{"formula": "LaGaO3", "sg": "Imma", "xc": "PBE", "ΔHf [eV atom⁻¹]": -2.7}
{"formula": "rhombohedral Sn2Zn5S6Se", "sg": "R3m, No. 160", "xc": "PBE", "ΔHf [eV atom⁻¹]": -0.6}
{"formula": "monoclinic HfTi2VO8", "sg": "Pm, No. 6", "xc": "r2SCAN", "volume [Å^3/atom]": 11}
{"formula": "BiAsSe2Te", "case": "2D sheet", "xc": "HSE06@PBE", "computed smallest valence-to-conduction band gap at the same k-point [eV]": 1.359}
{"formula": "orthorhombic B2AlN3", "sg": "Imm2, No. 44", "xc": "PBEsol", "density ρ [g/cm^3]": 3.461, "mean nearest-neighbor separation [Å]": 1.614, "lattice parameter a [Å]": 2.716, "cell parameter along the b axis [Å]": 8.175, "lattice constant c [Å]": 3.916, "mean radius of the first coordination shell around the nitrogen site [Å]": 1.602}
{"formula": "monoclinic ordered In0.75Al0.25As", "sg": "Cm, No. 8", "case": "ε_biax = -0.5% in the (001) plane", "xc": "PBEsol", "lattice parameter a [Å]": 13.93, "cell parameter along the b axis [Å]": 4.207, "lattice constant c [Å]": 7.341, "density ρ [g/cm^3]": 5.256, "mean nearest-neighbor separation [Å]": 2.537, "shortest In nearest-neighbour distance [Å]": 2.601}
{"formula": "monoclinic Li2ScTaS4", "sg": "P2/m, No. 10", "xc": "PBEsol", "density of electronic states g(E) within roughly 0.2 eV on either side of the Fermi level [states/eV per atom]": 0.358}
{"formula": "orthorhombic RuIrNiCu", "sg": "Pmm2, No. 25", "case": "-0.5% uniaxial deformation along [100]", "xc": "PET-OMat-S (machine-learned potential)", "strain-induced change in total energy [meV per atom]": 0.336, "uniaxial stress σ (positive in tension) [GPa]": -1.682}
{"formula": "ThSn3", "sg": "Pm-3m", "case": "on the lattice of ThRh3", "xc": "r2SCAN", "isotropic shear modulus μ (Hill approximation) [GPa]": 164.1, "Young's modulus (Voigt–Reuss–Hill average) [GPa]": 432.0, "elastic stiffness c11 [GPa]": 529.3, "elastic stiffness c12 [GPa]": 324.5, "elastic stiffness c44 [GPa]": 225.0, "VRH Poisson's ratio": 0.317}
{"formula": "monoclinic Sn2CSiO8", "sg": "C2, No. 5", "case": "ε_biax = +3% in the (100) plane", "xc": "PBE", "strain-induced change in total energy [meV per atom]": 2.860, "average in-plane stress (σxx + σyy)/2 (tensile > 0) [GPa]": 1.300}
{"formula": "GaAlNBi", "sg": "Pmm2", "xc": "revTPSS", "density of electronic states g(E) within roughly 0.2 eV on either side of the Fermi level [states/eV per atom]": 0.339, "average band velocity magnitude at EF [10⁵ m/s]": 7.459}
{"formula": "zinc-blende AlN", "xc": "MS2", "electron band mass [m_e]": 0.37}
{"formula": "ordered NbSe1.5S0.5", "case": "2D sheet, biaxial strain ε∥ = +1.5%", "xc": "GFN1-xTB (tight binding)", "density of electronic states g(E) within roughly 0.2 eV on either side of the Fermi level [states/eV per atom]": 1.407, "strain-induced change in total energy [meV per atom]": 3.059, "avg. in-plane σ2D (tension > 0) [N/m]": 0.932}
{"formula": "tetragonal ordered PbSe0.5Te0.5", "sg": "P4mm, No. 99", "xc": "LDA", "lowest optical-branch frequency at the BZ center (negative for an imaginary mode) [cm-1]": -28.50}
{"formula": "Sc2Sn2S5", "case": "sheet", "xc": "r2SCAN", "E_vac − E_CBM [eV]": 5.4}
{"formula": "Ga5PAs4", "sg": "R3m", "xc": "PBEsol", "volume [Å^3/atom]": 22}
{"formula": "Ga3AsSb2", "sg": "Cm", "case": "Cm order", "xc": "PBE", "computed band-gap energy [eV]": 0.0}
{"formula": "trigonal Nb2C", "sg": "P-3m1, No. 164", "case": "ε_biax = +2.4% in the (0001) plane", "xc": "PBEsol", "lattice parameter a [Å]": 3.182, "lattice constant c [Å]": 4.874, "density ρ [g/cm^3]": 7.684, "mean nearest-neighbor separation [Å]": 2.201, "shortest Nb nearest-neighbour distance [Å]": 2.201, "distance from niobium to the furthest atom in its first coordination sphere [Å]": 2.201, "experiment": "unstrained Nb2C (Mo2C type, P-3m1): density = 7.85 g/cm³ (x-ray); unstrained Nb2C (Mo2C type, pseudohexagonal, P-3m1): a = 3.128, c = 4.974 Å"}
{"formula": "hexagonal Ni2P", "case": "-1.2% uniaxial deformation along [0001]", "xc": "PBE", "remark": "doubtful", "strain-induced change in total energy [meV per atom]": 0.339}
{"formula": "orthorhombic MgB2CGe", "sg": "Pmn2_1, No. 31", "xc": "PET-OMat-S (machine-learned potential)", "remark": "without LO-TO splitting", "highest Γ-point phonon frequency [cm-1]": 1145}
{"formula": "tetragonal Ta3Mo3N4", "sg": "P4mm, No. 99", "xc": "PBE", "ΔHf [eV atom⁻¹]": -0.7}
{"formula": "NaCl-type AgCl", "case": "+1.5% uniaxial deformation along [110]", "xc": "MACE-MPA-0+D3(BJ) (machine-learned potential)", "strain-induced change in total energy [meV per atom]": 0.212, "uniaxial stress σ (positive in tension) [GPa]": 0.216}
{"formula": "Hf2ZrTaSe8", "case": "2D sheet, uniaxially strained in-plane by +0.5%, normal to a shortest lattice vector", "xc": "PBEsol", "in-plane transverse strain [%]": -0.094}
{"formula": "monoclinic SrTaNb2C6", "sg": "Cm, No. 8", "xc": "PBE", "volume [Å^3/atom]": 13}
{"formula": "monoclinic ordered Ga0.25Al0.75N", "sg": "Pm, No. 6", "xc": "HSE06@PBE", "computed smallest valence-to-conduction band gap at the same k-point [eV]": 4.905, "experiment": "Ga0.25Al0.75N (alloy, wurtzite, P63mc): band gap = 5.25 eV (film, 300 K, deep-UV photoluminescence)"}
{"formula": "dolomite-type BaB2TiO6", "xc": "GW (G₀W₀@PBE)", "computed band-gap energy [eV]": 4.6}
{"formula": "bcc Au", "xc": "revPBE", "density of states at the Fermi energy [states/eV per atom]": 0.290, "average band velocity magnitude at EF [10⁵ m/s]": 14.05, "elastic stiffness c11 [GPa]": 143.8, "elastic stiffness c12 [GPa]": 147.3, "elastic stiffness c44 [GPa]": 76.55}
{"formula": "Pd2PBr", "sg": "P-6m2", "xc": "rev-vdW-DF2", "remark": "doubtful", "lattice constant c [Å]": 17.91}
{"formula": "tetragonal Nb2S5", "sg": "I4/mmm, No. 139", "case": "P = 6 GPa", "xc": "r2SCAN", "density of electronic states g(E) within roughly 0.2 eV on either side of the Fermi level [states/eV per atom]": 0.342}
{"formula": "L21 CrRu2Al", "xc": "PBEsol", "remark": "not the ground state", "density ρ [g/cm^3]": 9.077, "mean nearest-neighbor separation [Å]": 2.556, "lattice parameter a [Å]": 5.903, "mean distance between the ruthenium site and the 8 closest atoms [Å]": 2.556}
{"formula": "monoclinic HfCl4", "sg": "P2/c, No. 13", "xc": "LDA", "remark": "doubtful: the differences between the cells may be largely numerical noise or rounding", "hole eff. mass (directional harmonic avg.) [m_e]": 1.570}
{"formula": "4H-SiC", "case": "P = 4 GPa", "xc": "PBE0@PBE", "computed smallest valence-to-conduction band gap at the same k-point [eV]": 5.062, "experiment": "SiC (cubic, F-43m) at ambient pressure: smallest direct gap = 6.0 eV (300 K)"}